Computed values

According to DFT (PBEsol), TiSiO4 (space group F-43m) (on the lattice of SnSiO4) has a modulus of rigidity (Hill average) of 31.72 GPa, an E_Hill of 84.14 GPa, a second-order elastic constant C11 of 110.6 GPa, a second-order elastic constant C12 of 65.74 GPa and a second-order elastic constant C44 of 40.01 GPa.
According to DFT (PBE), KLiNb2O6 (space group R3m) (R3m order with 20% unlike pairs) has an E_f of -2.20 eV/atom.
According to LAK, wurtzite MgSe (space group P63mc, no. 186) has an average volume per atom of 26.6 Å^3/atom.
At the GFN1-xTB (tight binding) level, Co3PdSi8 (space group Pmmm) (remark: without LO-TO splitting) shows an ω_max(Γ) of 392 cm⁻¹.
As measured, Ir (Fm-3m) has a volume of 14.15 Å³/atom (diffraction). At the DFT (PBEsol) level, hexagonal close-packed Ir shows an average volume per atom of 14.1 Å^3/atom.
According to DFT-LDA, CaLi6Cl8 (space group Fm-3m, no. 225) (remark: without LO-TO splitting) has an ω_max(Γ) of 393 cm⁻¹.
According to r2SCAN meta-GGA, SnGeO4 (space group C2/m) (remark: doubtful) has a reciprocal of the direction-averaged inverse hole effective mass of 2.987 m_e.
According to PET-MAD-S 1.6+D3(BJ) (machine-learned potential), CuAu-ordered Al0.5Ga0.5N (space group P-4m2, no. 115) (biaxially strained by +2% in the (001) plane, cell otherwise fixed) has a strain-induced change in total energy of 11.77 meV/atom and an average in-plane stress (tensile positive) of 8.385 GPa.